Simulation summary

We ran MACE-MPA-0 (machine-learned potential) on cubic potassium antimonide and found that its mean atomic volume is 37.5 Å³ per atom. As measured, it has a volume of 38.29 Å³/atom (diffraction).
We ran DFT-PBEsol on BaAlGeH (space group P3m1) (at 8 GPa) and found that its mean atomic volume is 18.2 Å³ per atom. When BaAlGeH (P3m1) at ambient pressure is measured, the volume is 21.32 Å³/atom (300 K, diffraction).
We ran DFT-PBEsol on alpha-tungsten (-1% equibiaxial strain in (001)) and found that its mean atomic volume is 15.5 Å³ per atom. In experiments on unstrained W (Im-3m), the volume is 15.85 Å³/atom (diffraction).
We ran PBE+D3(BJ) on Ba1 Zn1 (space group Pm-3m) and found that its mean atomic volume is 32.5 Å³ per atom.